DFT results

FeSc₄Zn₃ (P4/mmm) | DFT-HSE06 | cell volume per atom 17.9 Å3/atom
Nb4Pb4BiSb3 (I4mm) | DFT-r2SCAN | cell volume per atom 23.6 Å3/atom
ordered PuIn₀.₅Ga₀.₅ (P4/mmm) | PET-OMat-S (machine-learned potential) | cell volume per atom 23.5 Å3/atom
As₉Cd₁₂Cs₂Rb (Cmmm) | DFT-HSE06 | theoretical lowest direct band-gap energy E_dir 0.764 eV
Al₄AsGa₂N₅ (P3m1) | DFT-PBEsol | theoretical E_gap 0.00 eV
BaCaMn8As4 (P2/m) | r2SCAN+rVV10 (remark: doubtful: it includes the strain energy of another functional's geometry) | formation energy per atom -0.46 eV/atom
CuIr₂Zr₂ (C2/c) | DFT-PBEsol | formation energy per atom -0.58 eV/atom
Al₄As₃B₂N₂P (P1), 15 GPa | evGW0@r2SCAN (remark: doubtful) | theoretical lowest direct band-gap energy E_dir 0.783 eV | median photon energy of the optical transitions 6.141 eV
ordered Mg₀.₃₇₅Hg₀.₁₂₅Zn₀.₅Se (P3m1), -3% biaxial strain parallel to (0001) | DSH | theoretical lowest direct band-gap energy E_dir 1.845 eV
Se2S (P1) | HSE06+D3 | longest S bond length in the first coordination shell 2.190 Å
B₂MgTe₄ (I4/m) | SevenNet-l3i5 (machine-learned potential) | bulk elastic modulus 26 GPa
AgSbTe2 (R-3m) | DFT-PBEsol | cell volume per atom 27.0 Å3/atom; vs expt.: AgSbTe2 (P4/mmm): volume 27.91 Å³/atom (293 K, diffraction)
AuCu₈Pd₅ (Amm2), 10 GPa | SCAN | density of states within about 0.4 eV of the Fermi energy 0.382 states/eV per atom
CrMn₃Ni₂ (Amm2), +2.4% equibiaxial strain in (001), other strain components zero | DFT-PBEsol | theoretical E_gap 0.00 eV
Ti2Si5C7 (R3m) | DFT-r2SCAN | electron effective mass m* 0.52 m_0
Sc2Zn2SiGe (P-6m2) | DFT-PBEsol | density of states within about 0.2 eV of the Fermi energy 0.416 states/eV per atom
Mg₅Y (P6/mmm) | DFT-r2SCAN | formation energy per atom -0.01 eV/atom
Ge₇PbSeTe₇ (Cm), -3% [100] uniaxial strain | DFT-r2SCAN (remark: doubtful: the cell's symmetry or starting geometry may have kept it from a lower structure) | theoretical lowest direct band-gap energy E_dir 0.809 eV
BaGeO₆Os (P312) | PET-MAD-S 1.6 (machine-learned potential) | cell volume per atom 14.6 Å3/atom
CoNiSn (P6̄2m) | DFT-PBEsol | formation energy per atom 0.07 eV/atom
18R-tin diselenide | HSE06+D3(BJ) | theoretical lowest direct band-gap energy E_dir 1.573 eV; vs expt.: SnSe2 (CdI2 type (C6), P-3m1): smallest direct gap 1.62 eV (direct transition, optical absorption)
Cu₂HfTe₃ (C2/m), -3.6% [100] uniaxial strain | SevenNet-0 (machine-learned potential) | E_strain 4.646 meV/atom | uniaxial stress (tension positive) -1.604 GPa
MgS₂ (Pa3̄) | PBEsol+SOC | electron effective mass m* 0.70 m_0
magnesium germanium nitride (R3̄m), +0.5% [11̄00] uniaxial strain | PET-OMat-S+D3(BJ) (machine-learned potential) | cell volume per atom 9.4 Å3/atom
Ga₄MnPt₅ (P4/mmm) | DFT-r2SCAN | theoretical E_gap 0.00 eV
BiCa₂NbO₆ (C2/m), -2% [010] uniaxial strain | DFT-r2SCAN | cell volume per atom 13.8 Å3/atom
Ca₂CoO₃ (Immm) | DFT-PBEsol | formation energy per atom -2.35 eV/atom
Ba₂GeTe₃ (P3̄m1), at the lattice parameters of Ba₂SnTe₃ | PET-OMat-S (machine-learned potential) | arithmetic mean of the Voigt and Reuss shear moduli 16.28 GPa | polycrystalline Young's modulus (Hill) 40.17 GPa | elastic stiffness coefficient c11 44.26 GPa | elastic stiffness coefficient c12 11.33 GPa | elastic stiffness coefficient c13 18.01 GPa | elastic stiffness coefficient c33 43.73 GPa
AgZrNO (P4/mmm), at 10 GPa | DFT-PBEsol | theoretical E_gap 0.00 eV
ordered Cs₀.₅K₀.₅ZnP (P3̄m1) | DFT-r2SCAN | bulk elastic modulus 41 GPa
Cu₂PtSc (P4/mmm) | DFT-PBEsol | bulk elastic modulus 152 GPa
ordered WS₁.₇₅Te₀.₂₅ (P3m1) | rVV10 (remark: doubtful: the gap is so narrow that the bands may be inverted) | electron effective mass m* 0.47 m_0